At the r2SCAN+U level, InMo(BO3)2 (space group R-3, no. 148) shows an E_f of -2.38 eV/atom.
According to perturbation theory (r2SCAN), ordered Mg0.125Cd0.875Te2 (space group P-1, no. 2) has an electronic contribution to the dielectric constant as entered in AMSET of 12.1.
At the LDA level, the (102) face of ScZr2Rh2PtIn3 (space group Amm2, no. 38) shows a surface energy σ of 1.51 J/m².
At the r2SCAN level, Pt3Ge2 (space group Pnma, no. 62) shows a net magnetic moment μ of 0.00 μB per atom.
According to r2SCAN, MgBeSiC2 (space group P3m1, no. 156) has a computed minimum direct energy gap of 3.45 eV.
At the r2SCAN+rVV10 level, LiSn2S4 (space group Fd-3m) shows a current spin polarization (I_maj − I_min)/(I_maj + I_min) of 0.00 %, a root-mean-square Fermi speed ⟨v_F²⟩^(1/2) of 4.78 10⁵ m/s, a minimum plasma frequency over all directions of 3.23 eV, a resistivity × mean free path (ρλ) of 23.4 10⁻¹⁶ Ω m², a ρ × λ (best axis) of 23.4 10⁻¹⁶ Ω m² and a ρλ figure of merit along the least favorable axis of 23.4 10⁻¹⁶ Ω m².
At the r2SCAN level, the (310) face of spinel magnesium chromite (remark: may be polar) shows a surface energy σ of 2.04 J/m².
At the r2SCAN+rVV10 level, Rb2Sn2O3 (space group R-3m) shows a net magnetic moment μ of 0.00 μB per atom.
According to r2SCAN, Ga2CN (space group P-4m2, no. 115) has an E_f of 0.15 eV/atom.
At the r2SCAN+rVV10 level, DyTa3Se6 (space group P6322) shows an atomic volume of 22.3 Å³/atom.
According to r2SCAN, TiVN2 (space group R-3m) has an atomic volume of 9.3 Å³/atom.
According to r2SCAN, ZrPtGe (space group F-43m) has an incompressibility of 157 GPa.
According to PBEsol, the (0001) face of Li2In3Ge3 (space group P-3m1, no. 164) has a work function φ of 3.51 eV.
According to r2SCAN, dinickel boride (space group Fm-3m, no. 225) has an atomic volume of 9.3 Å³/atom. As measured, Ni2B (I4/mcm) has a volume of 8.82 Å³/atom (diffraction).
At the PBEsol level, the (102) face of TiV3O (space group P4/mmm, no. 123) shows a work function φ of 4.75 eV.
At the r2SCAN+U+rVV10 level, LiCuO2 (space group C2/m, no. 12) shows a computed minimum direct energy gap of 1.30 eV.
At the r2SCAN level, LiTa8Mo4N16 (space group P4/mmm, no. 123) shows a theoretical density of 11.16 g cm⁻³, an energy above the lowest-energy combination of other phases of 105 meV per atom, an atomization energy per atom of 6.67 eV/atom and a density of states at the Fermi level of 0.25 per eV per atom.
According to r2SCAN, the (111) face of LiSrO (space group P4/nmm, no. 129) has a surface energy σ of 0.52 J/m².
At the r2SCAN+rVV10 level, MgMo3Te4I4 (space group R3m) shows an E_f of -0.42 eV/atom.
At the HSE06 level, ordered Hf0.3Ti0.7O2 (space group P21/c, no. 14) shows a high-frequency dielectric constant of 5.29, a wavenumber of the lowest optical phonon at the Γ point of -49 cm^-1 and a highest zone-centre phonon wavenumber with the longitudinal-optical (LO) correction of 823 cm^-1.
At the PBEsol level, the (100) face of Mg3Ir4Al (space group Im-3m, no. 229) shows a surface energy σ of 2.27 J/m².
At the HSE06 level, Cu4TiS4 (space group I-42m, no. 121) shows a computed minimum direct energy gap of 2.80 eV, a theoretical density of 4.48 g cm⁻³ and an energy above the lowest-energy combination of other phases of -63 meV per atom.
At the r2SCAN, intrinsic part, bands filled at 300 K level, TiTe5 (space group Cmcm) shows a r²SCAN intrinsic SHC for a spin current polarized along its flow direction of 107 ħ/e S/cm and a r2SCAN SHC of 80 ħ/e S/cm.
At the HSE06+D3 level, InSBr (space group P21/c) (remark: relaxed again to an a axis 15% shorter than its try's, with a line 88% as strong at 312 cm⁻¹) shows a position of the strongest IR peak (HSE06) of 254 cm^-1.
At the r2SCAN+U level, Zr11VO24 (space group P1, no. 1) shows a shear modulus μ of 87 GPa and an E-modulus of 229 GPa.
At the r2SCAN level, TaMnRu2 (space group Fm-3m) shows a largest local moment of 3.83 μB, a J_s of 0.00 T, an absolute value of the spin polarization at E_F of 0.00 % and an energy advantage of parallel spin alignment over the best alternative arrangement of -9 meV per magnetic atom.
At the r2SCAN level, HfTaB2N (space group R3m, no. 160) shows a net magnetic moment μ of 0.00 μB per atom.
According to r2SCAN+rVV10, the (100) surface of CsRbCd2MnTe4 (space group Ima2) has a VBM depth below vacuum of 2.87 eV.
At the r2SCAN level, LiCu2AlS4 (space group I-4, no. 82) shows a reflectance contrast between polarisations at 633 nm of 2 points, an imaginary part of the interband dielectric function averaged over 800–2500 nm of 8.7, a mean absorption cross section per unit volume of a small sphere in water at wavelengths from 700 to 1350 nm of 28.8 μm² per μm³ and a mean absorption cross section per unit volume of a small sphere in water at wavelengths from 400 to 700 nm of 10.2 μm² per μm³.
According to ensemble Monte Carlo (on r2SCAN's valleys corrected by HSE06), MgCd2PI3 (space group Pm, no. 6) has a transient electron drift velocity averaged over the initial 50 nm at 100 kV/cm of 1.83 10⁷ cm/s and an electron drift velocity under an applied field of 100 kV/cm of 0.91 10⁷ cm/s.
According to r2SCAN, the (01-15) face of ordered LiTa0.5Nb0.5O3 (space group R3, no. 146) has a surface energy σ of 1.25 J/m².
At the Boltzmann transport with scattering in proportion to the density of states (r2SCAN's bands fitted to HSE06's, with spin-orbit coupling) level, Pb7Bi4Te11Se2 (space group P-1, no. 2) (temperature: 600, bands: hse06, doping: 19) shows a S (n_e = 10¹⁹ cm⁻³, T = 600 K, τ⁻¹ ∝ DOS) of -232 uV/K and a Seebeck coefficient at 600 K and a hole concentration of 10¹⁹ cm⁻³ (scattering rate proportional to the DOS) of 290 uV/K.